{"formula": "orthorhombic AgLi2Cl3", "sg": "Immm, No. 71", "xc": "DFT-PBEsol", "remark": "without LO-TO splitting", "highest-frequency Γ mode without LO–TO splitting [1/cm]": 280}
{"formula": "CuFePt2F12", "sg": "P-1", "xc": "DFT (r2SCAN)", "highest spin moment of any atom [μ_B]": 3.904}
{"formula": "rock-salt AlN", "measured": "AlN (hexagonal, P63mc): band gap 6.0 eV", "xc": "hybrid DFT (HSE06)", "calculated VBM–CBM gap [eV]": 5.81}
{"formula": "trigonal PbSi2C2Sn", "sg": "P3m1, No. 156", "case": "-3.6% axial strain along [0001] at fixed cross-section", "xc": "DFT (LDA)", "DOS near E_F (about ±0.4 eV) [states/eV per atom]": 0.261}
{"formula": "tetragonal Al2ScGaO6", "sg": "I-42m, No. 121", "xc": "RPBE", "average volume per atom [Å3/atom]": 9.9}
{"formula": "tetragonal Nb5S4", "sg": "I4/m, No. 87", "xc": "DFT (LDA)", "remark": "doubtful: it includes the strain energy of another functional's geometry", "E_form [eV/atom]": -1.06}
{"formula": "rutile TiO2", "case": "under biaxial strain of -0.5% in the (001) plane", "xc": "DFT-PBEsol", "E(ε) − E(0) [meV per atom]": 0.635, "direction-averaged in-plane stress σ_ip (positive for tension) [GPa]": -1.843}
{"formula": "tetragonal Pt5CoFe2", "sg": "P4/mmm, No. 123", "case": "at the lattice parameters of Fe2CoNi5", "xc": "DFT-PBEsol", "remark": "doubtful", "DOS near E_F (about ±0.2 eV) [states/eV per atom]": 0.995}
{"formula": "hexagonal MoHfN2", "sg": "P-6m2, No. 187", "case": "under biaxial strain of +0.75% in the (0001) plane", "xc": "PET-OMAD-S (machine-learned potential)", "E(ε) − E(0) [meV per atom]": 1.584, "direction-averaged in-plane stress σ_ip (positive for tension) [GPa]": 3.215}
{"formula": "rhombohedral ordered CdSe0.5Te0.5", "sg": "R3m, No. 160", "case": "(0001) in-plane biaxial strain of +2%, no out-of-plane cell relaxation", "xc": "LAK", "calculated VBM–CBM gap [eV]": 0.75}
{"formula": "hexagonal Ga2InP3", "sg": "P6_3mc, No. 186", "xc": "GFN1-xTB (tight binding)", "second-order elastic constant C44 [GPa]": 28.57, "Hill-averaged Poisson ratio": 0.291, "H_V (empirical estimate) [GPa]": 5.291, "longitudinal sound speed in the polycrystalline material [km/s]": 5.392, "transverse acoustic velocity v_T in polycrystalline form [km/s]": 2.925, "θ_D^el [K]": 339.4}
{"formula": "SiO2", "sg": "Ima2", "case": "-1% biaxial strain in the (001) plane", "measured": "unstrained SiO2 (P42/mnm): optical gap 8.75 eV (single crystal, 290 K, optical absorption threshold)", "xc": "HSEsol", "calculated min. direct gap [eV]": 7.729}
{"formula": "tetragonal NbScO4", "sg": "P-4m2, No. 115", "case": "under 3 GPa pressure", "measured": "NbScO4 (monoclinic wolframite-type, P2/c) at ambient pressure: band gap 4.8 eV (powder, UV-vis diffuse reflectance)", "xc": "PBE0", "calculated VBM–CBM gap [eV]": 4.00}
{"formula": "Sn3SiS2Se6", "sg": "P-3m1", "xc": "PET-OMAD-S+D3(BJ) (machine-learned potential)", "frequency of the lowest Γ-point optical mode (negative values denote imaginary frequencies) [1/cm]": 22.16}
{"formula": "rhombohedral ordered AgTa0.5Nb0.5O3", "sg": "R3, No. 146", "xc": "DFT-PBE", "K_0 [GPa]": 138}
{"formula": "B2PN", "sg": "P-4m2", "case": "-2.4% biaxial strain in the (001) plane, other dimensions held", "xc": "hybrid DFT (HSE06)", "calculated min. direct gap [eV]": 1.341}